PBEsol gives L21 Ru2FeSn a lattice parameter along the a axis of 6.148 Å, a crystallographic density D_x of 10.77 g/cc and an average nearest-neighbor distance of 2.662 Å. In the lab, it shows a = 6.202 Å (diffraction).
PBEsol predicts that Ca3CdO4 [Cmmm, orthorhombic] (-1% uniaxial strain along [100]) has a lattice parameter along the a axis of 6.622 Å, a b of 9.536 Å, a c-axis length of 3.383 Å, a crystallographic density D_x of 4.611 g/cc, an average nearest-neighbor distance of 2.357 Å and a shortest bond length from Ca to its first coordination sphere of 2.345 Å.
r2SCAN predicts that Li2SbAsO6 [R3, rhombohedral] has a lattice parameter along the a axis of 5.023 Å, a c-axis length of 14.21 Å, a crystallographic density D_x of 4.919 g/cc and an average nearest-neighbor distance of 1.895 Å.
r²SCAN+rVV10 predicts that ordered MoS0.25Se0.75Te [Pm, monoclinic] has a lattice parameter along the a axis of 5.902 Å, a b of 3.408 Å, a c-axis length of 13.62 Å, a crystallographic density D_x of 7.053 g/cc, an average nearest-neighbor distance of 2.570 Å and a ∠(a, c) of the conventional cell of 90.02 degrees.
rev-vdW-DF2 predicts that LiAuTaCl6 [R3, rhombohedral] has a lattice parameter along the a axis of 6.422 Å, a c-axis length of 17.43 Å, a crystallographic density D_x of 4.783 g/cc, an average nearest-neighbor distance of 2.428 Å, a shortest bond length from Au to its first coordination sphere of 2.494 Å and a longest Au–X distance (X = first-shell neighbor) of 2.494 Å.
PBE+U gives CaNiF5 [C2/c, monoclinic] a lattice parameter along the a axis of 9.003 Å, a b of 6.439 Å, a c-axis length of 7.658 Å and a ∠(a, c) of the conventional cell of 115.2 degrees.
PBE gives MnCoP [P-62m, hexagonal] (+1.2% biaxial strain in the (0001) plane) a lattice parameter along the a axis of 5.915 Å, a c-axis length of 3.404 Å, a crystallographic density D_x of 6.996 g/cc, an average nearest-neighbor distance of 2.295 Å, a shortest bond length from Mn to its first coordination sphere of 2.401 Å and a longest Mn–X distance (X = first-shell neighbor) of 2.705 Å.
PBE predicts that ordered Si3.5Ge1.5C2 [Cm, monoclinic] (+1.5% uniaxial strain along [001]) has a lattice parameter along the a axis of 25.08 Å, a b of 3.336 Å, a c-axis length of 4.948 Å, a crystallographic density D_x of 3.783 g/cc, an average nearest-neighbor distance of 2.023 Å and a shortest bond length from Si to its first coordination sphere of 1.904 Å.
PBEsol gives SnPbGe2 [Pmm2, orthorhombic] a lattice parameter along the a axis of 4.287 Å, a b of 4.414 Å, a c-axis length of 6.352 Å, a crystallographic density D_x of 6.508 g/cc, an average nearest-neighbor distance of 2.616 Å and a shortest bond length from Pb to its first coordination sphere of 2.721 Å.
PBE predicts that AlN has a lattice parameter along the a axis of 3.130 Å, a c-axis length of 5.018 Å, a crystallographic density D_x of 3.198 g/cc and an average nearest-neighbor distance of 1.902 Å. In the lab, it shows a = 3.11, c = 4.982 Å (fully relaxed) and a density of 3.28 g/cm³ (substrate ceramic).
PBE gives ordered Sn0.25Si0.75O2 [Cmmm, orthorhombic] (-1% biaxial strain in the (001) plane) a lattice parameter along the a axis of 6.033 Å, a b of 6.227 Å, a c-axis length of 5.737 Å, a crystallographic density D_x of 5.100 g/cc, an average nearest-neighbor distance of 1.818 Å and a shortest bond length from O to its first coordination sphere of 1.774 Å.
PBEsol predicts that Si5CGe4 [R3m, rhombohedral] has a lattice parameter along the a axis of 3.765 Å, a c-axis length of 46.38 Å, a crystallographic density D_x of 3.876 g/cc, an average nearest-neighbor distance of 2.243 Å, a shortest bond length from Ge to its first coordination sphere of 2.339 Å and a longest Ge–X distance (X = first-shell neighbor) of 2.388 Å.